We ran GGA-PBEsol on Cd on the Lu site (Cd_Lu) in Bi2LuO4I (P4/mmm) (1 in 4) (remark: doubtful) and found that its net spin magnetization integrated over the cell is 0.737 μ_B and its maximum local spin moment is 0.053 μ_B.
We ran GGA-PBEsol on a B-on-Cu substitution (site 1 of 2) in Nb₂Cu₃O₈ (P-1, no. 2) (1 in 6) (remark: not the ground state) and found that its energy of substitution is -3.60 eV.
When the neutral In self-interstitial (In_i) in Al4InAu3Ca2 (P-4m2) (30-atom cell, from the pure elements) is calculated with PET-OMat-S (machine-learned potential), the ΔEf is 1.38 eV.
We ran mBJ on Cd8SeTe7 (Pmm2) (remark: doubtful) and found that its index of refraction n for 589 nm light is 2.829, its index of refraction n for 193 nm light is 2.008 and its imaginary refractive index (193 nm) is 2.132.
We ran r2SCAN+rVV10 on Al2NiLu (Cmcm) and found that its atomic volume is 16.6 Å^3/atom.
When Ba on the Sr site (Ba_Sr) in SnRh3Sr2 (R-3m) (1 in 8) is calculated with rev-vdW-DF2 (remark: doubtful: it includes the strain energy of another functional's geometry), the energy of substitution is 0.38 eV.
When ilmenite-type LiNbO3 (R-3) is calculated with DD-r2SCANH, the calculated largest energy gap near the Fermi level is 6.512 eV and the calculated E_gap (HOMO-LUMO) is 6.512 eV. In experiments on LiNbO3 (R3c), the optical gap is 3.8 eV (single crystal, approximate, absorption edge at 330 nm).
We ran PBEsol+SOC on Ce on the Sc site (Ce_Sc) in monoclinic wolframite NbScO4 (1 in 4) and found that its net spin magnetization integrated over the cell is 0.931 μ_B, its maximum local spin moment is 0.663 μ_B and its largest orbital moment magnitude on any atom is 0.645 μ_B.
When Cu4PdSb (F-43m) is calculated with r2SCAN+SOC, the mean density of states in a window of roughly ±0.4 eV centred on EF is 0.402 states/eV per atom.
We ran GGA-PBEsol on the neutral Te self-interstitial (Te_i) in ordered ScTe0.5Se0.5 (R-3m) (28-atom cell, from the pure elements) and found that its ΔEf is 3.80 eV.
We ran GGA-PBEsol on a (100)-oriented ordered Ga0.2Al0.8P0.2Sb0.8 surface (Imm2) (6.4 Å film) (remark: doubtful: the gap is so narrow that the bands may be crossed or inverted) and found that its calculated band-gap energy is 0.03 eV.
We ran GGA-PBEsol on GaFe4Hf5 (P4/mmm) and found that its lowest zone-center optical phonon frequency (negative if imaginary) is 43.05 cm^-1.
When a (100)-oriented Ga3RhSr surface (I4mm) (13.0 Å film) is calculated with GGA-PBEsol (remark: doubtful: the cell's symmetry or starting geometry may have kept it from a lower structure), the surface energy σ is 1.05 J m-2.
When a (110)-oriented AlNiCoNb surface (F-43m) (4.2 Å film) is calculated with r²SCAN, the surface energy σ is 2.18 J m-2.
When TaInO4 (C2/m) is calculated with r²SCAN, the median photon energy of the optical transitions is 8.355 eV.
When N substituting for C (site 4 of 8) in Ta4MoSi3C8 (P3m1) (1 in 24) is calculated with HSE12s, the mean density of states in a window of roughly ±0.4 eV centred on EF is 0.360 states/eV per atom.
We ran GGA-PBEsol on Hf6GeAs2 (P-62m) and found that its lowest zone-center optical phonon frequency (negative if imaginary) is 76.55 cm^-1.
When Ga on the Al site (Ga_Al) (site 2 of 4) in ordered In0.2Al0.8P0.2As0.8 (Imm2) (1 in 20) is calculated with HSE (remark: doubtful: it includes the strain energy of another functional's geometry), the energy of substitution is 0.36 eV.
When a (110)-oriented Ge3C2 surface (Imm2) (11.4 Å film) is calculated with DFT-LDA, the E_vac − E_VBM is 4.78 eV.
When the (100) surface of Sr2BeP2 (Cmc21) (7.9 Å film) is calculated with GGA-PBEsol, the CBM depth below vacuum is 3.00 eV.
When a (101)-oriented Al3Co2 surface (I4/mmm) (8.6 Å film) is calculated with GGA-PBEsol, the work function φ is 4.30 eV.
We ran r2SCAN+rVV10 on a (001)-oriented ScLaO3 surface (P2_1/m) (12.8 Å film) and found that its calculated min. direct gap is 3.964 eV. Measurements on bulk ScLaO3 (Pnma) find a band gap of 6.0 eV (onset of optical conductivity).
We ran DFT-LDA on a neutral Au antisite on the In site (Au_In) (9-fold site) in In2AuNi3 (P-6m2) (36-atom cell) and found that its mean density of states in a window of roughly ±0.4 eV centred on EF is 0.920 states/eV per atom.
We ran DFT-LDA on Zn3Rh4Sb (I4/mmm) (remark: doubtful: it includes the strain energy of another functional's geometry) and found that its formation energy per atom is -0.44 eV atom⁻¹.